* Sn3S2I2 (C2/m): HSEsol calculated band gap 1.02 eV
* NaSrCuC4 (Cm): r2SCAN meta-GGA electronic permittivity by r2SCAN 4.26
* TaW2C2 (Cmcm): r2SCAN meta-GGA density 16.23 g/cm³, energy above competing phases 282 meV/atom, cohesive energy 7.89 eV/atom, states at Fermi level 0.38 per eV per atom
* LiLu2CuTe4 (P3m1): HSE06 hybrid DFT calculated band gap 1.13 eV
* CoI2 (I-4): r2SCAN+U formation energy -0.31 eV per atom [lab value: CoI2 (hexagonal, P-3m1): formation enthalpy -85.8 kJ/mol (298 K)]
* IrGa2 (Cmcm): DFT (PBE) volume 15.8 Å³ per atom [lab value: volume 15.32 Å³/atom (diffraction)]
* CaLaIr3Al (P-6m2): r2SCAN meta-GGA net magnetic moment 0.00 μB per atom
* KMoF4 (P21/c): r2SCAN+U formation energy -2.91 eV per atom
* W2P (P4/nmm), spin polarization neglected: DFT (PBE) volume 14.9 Å³ per atom
* NbCoNi (Imma): r2SCAN meta-GGA net magnetic moment 0.78 μB per atom
* ordered W0.5Mo0.5F3 (P2/c): r2SCAN+U formation energy -2.65 eV per atom
* LuCuS2 (R-3m): HSE06 hybrid DFT calculated least direct gap 2.91 eV
* NaNiGaF6 (P-31c): r2SCAN+U (remark: the magnetic order is undecided) net magnetic moment 0.22 μB per atom
* Mo2O5 (C2/m): r2SCAN+U net magnetic moment 0.00 μB per atom
* CeFe5Al4 (R-3m): DFT (PBE) volume 12.9 Å³ per atom
* NaAlSi3O8 (P-4): r2SCAN meta-GGA net magnetic moment 0.00 μB per atom